DFT results

Q: What does r²SCAN+U give for Tl4V2O7 in P-3m1?
A: The computed bandgap is 2.7 eV.

Q: What does r2SCAN give for Be5Ga2Te8 in I-4m2?
A: The computed bandgap is 0.7 eV.

Task: estimate the HSE06 result for HgS in C2/c.
Answer: computed bandgap 2.3 eV
Experiment gives HgS (phase not stated) a band gap of 2.0 eV (pigment vermilion).

Q: What does r2SCAN give for Au2CuSn in P63/mmc?
A: The computed bandgap is 0.0 eV.

Q: What does r²SCAN+rVV10 give for K5Cu3Br9 in Cm?
A: The computed bandgap is 0.4 eV.

Q: What does DD-r²SCANH with spin-orbit coupling give for scheelite-type silver pertechnetate?
A: The computed bandgap is 3.1 eV.

Q: What does HSE06 give for lead(II) hydroxide in Pna21?
A: The computed bandgap is 3.7 eV.

Q: What does HSE06 give for RbTlSbF5 in Cm?
A: The computed bandgap is 4.9 eV.

Task: estimate the HSE06 result for rocksalt-derived Mg2NbN3 in C2/m.
Answer: computed bandgap 1.8 eV

Task: estimate the PBE result for ZnH2P2O5 in I41.
Answer: computed bandgap 5.6 eV

Q: What does r2SCAN give for La2Mg3Al in R-3m?
A: The computed bandgap is 0.0 eV.

Q: What does PBE give for Ba4PrBiSe4 in I4/mmm (remark: 4f levels left out)?
A: The computed bandgap is 0.0 eV.

Q: What does HSE06 give for LaNbO4 in I41/a?
A: The computed bandgap is 5.8 eV.
As measured, LaNbO4 (C2/c) has an optical gap of 4.35 eV (from a fit that allows for excitons, at an unstated temperature, by diffuse reflectance, on a powder).

Q: What does HSEsol give for NaCd2AlS4 in I-4?
A: The computed bandgap is 3.0 eV.

Task: estimate the r2SCAN result for La7As8 in R-3.
Answer: computed bandgap 0.0 eV

Task: estimate the HSE06 result for Li3LuO3 in P-31m.
Answer: computed bandgap 6.3 eV

Task: estimate the HSE06 result for CdAl2Te4 in I-42m.
Answer: computed bandgap 2.1 eV

Q: What does HSEsol give for RbAgBr3 in I4/mmm?
A: The computed bandgap is 0.0 eV.

Q: What does HSE06 give for Ga2Se2S in Cc?
A: The computed bandgap is 2.7 eV.

Task: estimate the r2SCAN result for DyScS3 in R32 (remark: 4f levels left out).
Answer: computed bandgap 2.3 eV

Task: estimate the HSE06 result for Cu2ZnO2 in P41212.
Answer: computed bandgap 1.8 eV

Task: estimate the HSE06 result for rhombohedral bismuth(III) telluride.
Answer: computed bandgap 1.0 eV
As measured, it has a band gap of 0.13 eV (298 K).

Task: estimate the HSE06 result for Ba2AlSbO6 in Fm-3m.
Answer: computed bandgap 3.3 eV

Task: estimate the HSE06 result for ZnIn2Te4 in I-4.
Answer: computed bandgap 1.7 eV
As measured, it has a band gap of 1.4 eV (roughly, a direct gap, at an unstated temperature, by optical absorption).